Computed values

[DFT-PBEsol] GdBi2O4Cl in P4/mmm, -2% biaxial strain parallel to (001): atomic volume = 16 Å³/atom; vs experiment: unstrained GdBi2O4Cl (P4/mmm): volume 16.75 Å³/atom (diffraction)
[r2SCAN+D3(BJ)] C2Cl3N in Cmc21, under 3 GPa pressure (remark: doubtful): electron band mass = 1.73 mₑ